DFT results

As measured, unstrained PbFe0.5Nb0.5O3 (alloy, rhombohedral perovskite, R3) has an ordered moment of 2.55 μB (polycrystal, for Fe, 4.2 K, neutron diffraction). Within DFT (PBEsol), FeNbO6Pb2 (P4/mmm) ((100) plane strained biaxially by +1.5%, remaining dimensions unchanged) is found to have a density of states within about 0.2 eV of the Fermi level of 0.311 states/eV per atom, a spin polarisation near the Fermi level of -44.84 %, a largest spin moment on one atom of 3.195 μB, an energy relative to the unstrained cell of 4.598 meV/atom and a mean in-plane stress, positive in tension of 4.327 GPa.

Within PET-OMat-S (machine-learned potential), CoNiSnZn (P4mm) is found to have a volume of 13.9 Å³ per atom.

Ba2ZrTiO6 (P4mm) (on the lattice of Pb2ZrTiO6) was studied in B3LYP, where its theoretical smallest direct gap equals 4.332 eV.

Experiment gives BaSnO3 (cubic perovskite, Pm-3m) a highest zone-centre phonon of 723 cm⁻¹ (single crystal, LO3 mode, flux-grown, far-IR spectroscopy). Within DFT (PBEsol), perovskite barium metastannate (uniaxial [110] strain of +1.5%) (remark: without LO-TO splitting) is found to have a top optical phonon of 619 cm⁻¹.

PbCdSSe (P4/mmm) was studied in r2SCAN meta-GGA, where its energy of formation equals -0.59 eV per atom.

In2NP (P-6m2) was studied in DFT (PBEsol) (remark: doubtful), where its density of states within about 0.2 eV of the Fermi level equals 0.202 states/eV per atom.

Within DFT-LDA, GeMoSi (I4mm) (+3% (001) biaxial strain) is found to have a theoretical band gap of 0.00 eV.

Within DFT-LDA, AgCuNiSn (Pmn2_1) is found to have a volume of 14.3 Å³ per atom.

Al3B5N8 (Pmm2) (at 3 GPa) was studied in rev-vdW-DF2, where its longest distance from Al to its first shell of neighbours equals 1.874 Å and its change in volume equals -6.584 %.

Within BLYP, Si2TiW (Pmc2_1) (+1.5% strain along [010], no Poisson relaxation) is found to have a density of states within about 0.2 eV of the Fermi level of 0.730 states/eV per atom.

strontium magnesium tungstate (P4/mbm) was studied in DFT (PBEsol), where its lattice constant a equals 5.533 Å, its lattice constant c equals 8.202 Å, its density equals 6.341 g/cm³, its mean distance to the nearest neighbour equals 2.051 Å and its shortest distance from W to another atom equals 1.866 Å.

When Al4Bi2O9 (Pbam) is measured, a = 7.712, b = 8.112, c = 5.708 Å (diffraction, on the paper's own axes) and the density is 6220 kg/m³. mullite-type Al4Bi2O9 was studied in DFT (PBEsol), where its lattice constant a equals 7.692 Å, its lattice constant b equals 8.151 Å, its lattice constant c equals 5.709 Å, its density equals 6.215 g/cm³, its mean distance to the nearest neighbour equals 1.858 Å and its shortest distance from O to its first shell of neighbours equals 1.746 Å.